Formula  Space group  Functional  Result  expt.
Co7NiSi16  Fm-3m  r2SCAN  mean linear thermal expansion at 300 K 8.2 ppm/K; mean linear thermal expansion from 300 to 1000 K 9.3 ppm/K; fully quasi harmonic thermal expansion at 300 K 8.5 ppm/K; mean Gruneisen parameter at 300 K 1.67; thermal pressure at 300 K 4.7 MPa/K; zero point swelling 0.64 % of volume  -
bcc Ta  -  r2SCAN  mean linear thermal expansion at 300 K 6.5 ppm/K; mean linear thermal expansion from 300 to 1000 K 6.8 ppm/K; fully quasi harmonic thermal expansion at 300 K 6.7 ppm/K; electrons part of thermal expansion 0.2 ppm/K; mean Gruneisen parameter at 300 K 1.69; thermal pressure at 300 K 3.9 MPa/K  linear thermal expansion coefficient = 6.6 10⁻⁶/K (293 K, selected literature value), Grüneisen parameter = 1.75 (293 K, from expansion)
spinel Ni2GeO4  -  r²SCAN+U  mean linear thermal expansion at 300 K 6.0 ppm/K; mean linear thermal expansion from 300 to 1000 K 7.5 ppm/K; fully quasi harmonic thermal expansion at 300 K 6.1 ppm/K; mean Gruneisen parameter at 300 K 1.18; thermal pressure at 300 K 3.6 MPa/K; zero point swelling 0.75 % of volume  -
LiNbO3-type ZnSnO3  -  r2SCAN  mean linear thermal expansion at 300 K 7.3 ppm/K; mean linear thermal expansion from 300 to 1000 K 8.7 ppm/K; fully quasi harmonic thermal expansion at 300 K 7.5 ppm/K; mean Gruneisen parameter at 300 K 1.44; thermal pressure at 300 K 4.1 MPa/K; zero point swelling 0.69 % of volume  -
Bi6WO12  R-3  r²SCAN+rVV10  mean linear thermal expansion at 300 K 8.5 ppm/K; mean linear thermal expansion from 300 to 1000 K 8.8 ppm/K; fully quasi harmonic thermal expansion at 300 K 9.3 ppm/K; mean Gruneisen parameter at 300 K 0.89; thermal pressure at 300 K 2.0 MPa/K; zero point swelling 0.25 % of volume  -
BaCu2O2  I4_1/amd  r2SCAN  mean linear thermal expansion at 300 K 10.4 ppm/K; fully quasi harmonic thermal expansion at 300 K 11.2 ppm/K; mean Gruneisen parameter at 300 K 1.03; thermal pressure at 300 K 2.2 MPa/K; zero point swelling 0.53 % of volume; volume at 300 K 16.66 Å³/atom  volume = 16.48 Å³/atom (diffraction)
Ti2CN  P4/mmm  r2SCAN  mean linear thermal expansion at 300 K 6.8 ppm/K; mean linear thermal expansion from 300 to 1000 K 8.5 ppm/K; fully quasi harmonic thermal expansion at 300 K 7.1 ppm/K; electrons part of thermal expansion 0.1 ppm/K; mean Gruneisen parameter at 300 K 1.85; thermal pressure at 300 K 5.6 MPa/K  TiC0.5N0.5 (alloy, Fm-3m): linear thermal expansion coefficient = 8.8 10⁻⁶/K (298 to 1273 K, high-temperature powder XRD)
Zn4Se3S  P-43m  r2SCAN  mean linear thermal expansion at 300 K 7.9 ppm/K; mean linear thermal expansion from 300 to 1000 K 8.5 ppm/K; fully quasi harmonic thermal expansion at 300 K 8.2 ppm/K; mean Gruneisen parameter at 300 K 0.90; thermal pressure at 300 K 1.6 MPa/K; zero point swelling 0.44 % of volume  -
Al2Ge2O7  C2/c  r2SCAN  mean linear thermal expansion at 300 K 2.6 ppm/K; mean linear thermal expansion from 300 to 1000 K 4.1 ppm/K; fully quasi harmonic thermal expansion at 300 K 2.6 ppm/K; mean Gruneisen parameter at 300 K 0.37; thermal pressure at 300 K 0.88 MPa/K; zero point swelling 0.71 % of volume  -
FeAl3Si2  Pbcn  r2SCAN  mean linear thermal expansion at 300 K 10.4 ppm/K; mean linear thermal expansion from 300 to 1000 K 11.6 ppm/K; fully quasi harmonic thermal expansion at 300 K 10.9 ppm/K; mean Gruneisen parameter at 300 K 1.52; thermal pressure at 300 K 3.8 MPa/K; zero point swelling 0.71 % of volume  -
Cu2MgGeSe4  I-42m  r2SCAN  mean linear thermal expansion at 300 K 9.1 ppm/K; mean linear thermal expansion from 300 to 1000 K 9.8 ppm/K; fully quasi harmonic thermal expansion at 300 K 9.6 ppm/K; mean Gruneisen parameter at 300 K 0.99; thermal pressure at 300 K 1.7 MPa/K; zero point swelling 0.48 % of volume  -
calcite-type ScBO3  -  r2SCAN  mean linear thermal expansion at 300 K 5.1 ppm/K; mean linear thermal expansion from 300 to 1000 K 6.5 ppm/K; fully quasi harmonic thermal expansion at 300 K 5.2 ppm/K; mean Gruneisen parameter at 300 K 0.98; thermal pressure at 300 K 2.5 MPa/K; zero point swelling 0.75 % of volume  linear thermal expansion coefficient = 9.72 10⁻⁶/K (calcite type, along c, 298 K)